Si₇C₉ (Pmm2, orthorhombic) (pressurized to 1 GPa) was studied in rVV10, where its volume per atom equals 13.6 Å^3/atom. Within PET-OMat-S (machine-learned potential), BAlPSb (R3m, rhombohedral) (pressurized to 4 GPa) is found to have a volume per atom of 17.5 Å^3/atom. Within SevenNet-l3i5 (machine-learned potential), ordered Nb₀.₅Ta₀.₅Si₂ (Amm2, orthorhombic) is found to have a volume per atom of 15.2 Å^3/atom. As measured, MgO (Fm-3m) has a volume of 9.28 Å³/atom (77 K, diffraction). Within SCAN, h-BN-type magnesium oxide is found to have a volume per atom of 10.9 Å^3/atom. Within DFT (PBEsol), InGaSe₃ (R32, rhombohedral) is found to have a volume per atom of 23.3 Å^3/atom. Within DFT (PBE), ordered Ta₀.₂Nb₀.₈C (C2/m, monoclinic) is found to have a volume per atom of 11.2 Å^3/atom. Within PBE+U, K₂Ni₄Zn₂O₇ (P4₂/mnm, tetragonal) is found to have a volume per atom of 12.5 Å^3/atom. Within DFT-LDA, TaSiC₂ (Pm, monoclinic) (under biaxial strain of -2% in the (001) plane) is found to have a volume per atom of 11.5 Å^3/atom. Experiment gives CrSb2 (Pnnm) a volume of 22.59 Å³/atom (diffraction). Within DFT (PBEsol), CuAl2-type CrSb2 (I4/mcm) (spins ferromagnetic) is found to have a volume per atom of 19.3 Å^3/atom. Within PBE+D3, InAl₂GaO₆ (R3, rhombohedral) is found to have a volume per atom of 10.0 Å^3/atom. Within DFT (PBE), Lu₂ScInN₄ (R3m, rhombohedral) is found to have a volume per atom of 12.7 Å^3/atom. AlBN₂ (R3m, rhombohedral) (uniaxial strain ε = +0.5% along [0001]) was studied in DFT (PBEsol), where its volume per atom equals 8.2 Å^3/atom. Within DFT (PBEsol), ordered Ge₀.₂₅Si₀.₇₅ (Fmm2, orthorhombic) is found to have a volume per atom of 22.3 Å^3/atom. AuCu₂Sn (F-43m, cubic) was studied in DFT (PBE), where its volume per atom equals 16.6 Å^3/atom. In the lab, unstrained BN (F-43m) shows a volume of 5.91 Å³/atom (diffraction). Within MACE-MPA-0 (machine-learned potential), w-BN (P63mc) (+3% uniaxial strain along [11-20]) is found to have a volume per atom of 6.0 Å^3/atom. In experiments on Sc2Ni2Sn (P4/mbm), the volume is 17.00 Å³/atom (diffraction). Sc2Ni2Sn (P4/mbm) was studied in SevenNet-0 (machine-learned potential), where its volume per atom equals 17.2 Å^3/atom. TaAs₂ (tantalum diarsenide) (P6₂22, hexagonal) was studied in DFT (PBEsol), where its volume per atom equals 16.4 Å^3/atom. Within optB88-vdW, ordered Ba₀.₅Sr₀.₅F₂ (R-3m, rhombohedral) is found to have a volume per atom of 17.9 Å^3/atom. BaTi2SnS6 (P4/mmm) was studied in DFT (PBEsol), where its volume per atom equals 21.0 Å^3/atom. ordered PdSe₀.₇₅S₁.₂₅ (R3, rhombohedral) (under biaxial strain of -1.6% in the (0001) plane) was studied in r2SCAN meta-GGA, where its volume per atom equals 18.2 Å^3/atom. When CuCo2S4 (Fd-3m) is measured, the volume is 15.14 Å³/atom (diffraction). CuCo₂S₄ (copper cobalt sulfide) (Fd-3m, cubic) was studied in DFT (PBE), where its volume per atom equals 15.2 Å^3/atom. Experiment gives unstrained Al2O3 (C2/m) a volume of 9.37 Å³/atom (diffraction). θ-Al2O3 (C2/m) (+1% uniaxial strain along [001]) was studied in DFT (PBEsol), where its volume per atom equals 9.5 Å^3/atom. Within r2SCAN meta-GGA, HfPbCSn (P3m1, trigonal) is found to have a volume per atom of 21.8 Å^3/atom. Hg3P2 (Ia-3) was studied in r2SCAN meta-GGA, where its volume per atom equals 24.7 Å^3/atom. Within DFT (PBEsol), InAlAsSb (Pmm2) (+3.6% uniaxial strain along [001]) is found to have a volume per atom of 28.8 Å^3/atom. CoNiSi₄ (C2/m, monoclinic) was studied in PET-MAD-S 1.6 (machine-learned potential), where its volume per atom equals 12.6 Å^3/atom. In experiments on unstrained K3Au3Sb2 (R-3m), the volume is 29.83 Å³/atom (diffraction). Within DFT (PBE), K3Au3Sb2 (R-3m) (+0.75% uniaxial strain along [0001]) is found to have a volume per atom of 32.0 Å^3/atom. In the lab, K2TiCl6 (Fm-3m) shows a volume of 26.08 Å³/atom (diffraction). Within DFT-LDA, vacancy-ordered double perovskite potassium hexachlorotitanate (Fm-3m, cubic) is found to have a volume per atom of 23.1 Å^3/atom. Within SevenNet-0 (machine-learned potential), Co₄NiSi₁₀ (R-3m, rhombohedral) is found to have a volume per atom of 12.9 Å^3/atom. RuAl5Cu (P-6m2) was studied in SevenNet-l3i5 (machine-learned potential), where its volume per atom equals 15.0 Å^3/atom. Within DFT (PBE), Hf₃ZrSi₄S₄ (I4mm, tetragonal) (under biaxial strain of +0.8% in the (100) plane) is found to have a volume per atom of 17.1 Å^3/atom. Mg₆ZnO₇ (R-3m, rhombohedral) was studied in rigid-ion Morse (force field), where its volume per atom equals 9.5 Å^3/atom.